zinc-blende cobaltous oxide (space group F-43m, cubic)
functional: r²SCAN+U
formation energy per atom: -1.23 eV per atom
experimental value: CoO (Fm-3m): formation enthalpy -1.233 eV/atom